Formula; Symmetry; Case; Functional; Remark; Result; experiment
orthorhombic NbTlK3O3F3; Aem2, no. 39; -; r²SCAN+rVV10; -; V/N 17 A^3/atom; -
tetragonal BiOsHf2; P4/mmm, no. 123; (001) face; DFT-r2SCAN; -; surface energy per unit area 0.1 J/m²; -
nitratine (NaNO3); R-3c; -; r²SCAN+rVV10; -; total magnetic moment per atom 0.0 μB per atom; -
trigonal Ti9S28; P321, no. 150; (0001) face; r²SCAN+rVV10; -; work function φ 5.4 eV; -
monoclinic NdTl3Se3; P21/m, no. 11; -; r²SCAN+rVV10; -; V/N 33 A^3/atom; -
cubic ZnBe4Pd; F-43m, no. 216; -; DFT-r2SCAN; -; calculated electronic band gap 0.0 eV; -
MgMo2Si2; P4/mbm; (201) surface; DFT-r2SCAN; -; work function φ 4.5 eV; -
Heusler SnTiNi2; -; (110) face; RPBE; -; "energy of hydrogen adsorption with the revised Perdew–Burke–Ernzerhof (RPBE) functional -0.72 eV; energy of nitrogen adsorption with the revised Perdew–Burke–Ernzerhof (RPBE) functional -1.39 eV; RPBE adsorption energy of H relative to that of N 0.67 eV"; -
IrPTe; P213; -; r²SCAN+rVV10; -; total magnetic moment per atom 0.0 μB per atom; -
YIn30MoSe40S8; P1; -; DFT-HSE06; -; calculated electronic band gap 0.8 eV; -
trigonal AgPt2; P-3m1, no. 164; -; r²SCAN+D4; -; "volumetric mass density 17.66 g/cm3; signed distance to the hull of all other phases (positive above) 33 meV per atom; Fermi-level density of states 0.93 per eV per atom"; -
cubic BiPdSb; P213, no. 198; -; DFT-r2SCAN; with spin-orbit coupling; signed distance to the hull of all other phases (positive above) 45 meV per atom; -
ZnV2O6; Pbcn; -; r²SCAN+rVV10; -; total magnetic moment per atom 0.0 μB per atom; -
tetragonal Ni2B; I4/mcm, no. 140; (321) face, no spin; DFT-r2SCAN; -; surface energy per unit area 2.5 J/m²; -
monoclinic Mo3BaO10; P21/c, no. 14; -; DFT-HSE06; -; heat of formation -2.2 eV atom⁻¹; -
orthorhombic V3Ta7O20; Cmmm, no. 65; -; DFT-r2SCAN; -; heat of formation -3.0 eV atom⁻¹; -
rhombohedral MoMg3O6; R3, no. 146; -; DFT-HSE06; -; heat of formation -2.4 eV atom⁻¹; -
orthorhombic Mo30CsSb12P24; Pmm2, no. 25; -; r²SCAN+rVV10; -; total magnetic moment per atom 0.0 μB per atom; -
phi-In2Ag; -; (110) face; RPBE; relaxed again to a volume 9% larger than its try's; energy of sulfur adsorption with the revised Perdew–Burke–Ernzerhof (RPBE) functional -0.34 eV; -
cubic TaBa2TlO6; Fm-3m, no. 225; (331) face; DFT-r2SCAN; may be polar; surface energy per unit area 1.1 J/m²; -
Hf3Zr3W4N6S8Br4F2; R3; -; DFT-r2SCAN; -; heat of formation -1.7 eV atom⁻¹; -
orthorhombic Bi2O3; Cmcm, no. 63; no spin; DFT-r2SCAN; -; V/N 18 A^3/atom; Bi2O3 (P-421c): volume = 16.91 Å³/atom (diffraction)
Na2GeO3; P31; interstitial He; DFT-r2SCAN; -; net spin moment change of the simulation cell after inserting one helium atom 0.00 μ_B; -
rhombohedral BAsO3; R3c, no. 161; (0001) face; DFT-r2SCAN; may be polar; surface energy per unit area 0.3 J/m²; -
Ga32BiAs8P23; P-42m; -; r²SCANh; -; calculated electronic band gap 1.9 eV; -
orthorhombic Pd3Ni3Mo2W; Pmmn, no. 59; neutral vacant Ni site (Va_Ni), Ni-rich; DFT-r2SCAN; -; E_f 2.1 eV; -
monoclinic Cr2P; P21/m, no. 11; -; DFT-r2SCAN; -; "volumetric mass density 5.62 g/cm3; signed distance to the hull of all other phases (positive above) 157 meV per atom; crystal binding energy relative to isolated atoms 3.70 eV atom⁻¹; Fermi-level density of states 0.68 per eV per atom"; -
rhombohedral NbBiCe2Ba4O12; R-3, no. 148; -; DFT-r2SCAN; -; total magnetic moment per atom 0.0 μB per atom; -
triclinic Ga2ZnTeSe3; P1, no. 1; (100) face; r²SCAN+rVV10; -; surface energy per unit area 0.7 J/m²; -
triclinic PbGe51; P1, no. 1; -; r²SCANh; -; heat of formation 0.1 eV atom⁻¹; -
orthorhombic Cu3PSe3S; Pmn21, no. 31; -; DD-RSH-CAM with spin-orbit coupling; -; calculated electronic band gap 1.5 eV; -
Pa2O3(OH)4·5H2O; C2; -; r²SCAN+rVV10; -; "volumetric mass density 3.96 g/cm3; signed distance to the hull of all other phases (positive above) 83 meV per atom; crystal binding energy relative to isolated atoms 4.54 eV atom⁻¹"; -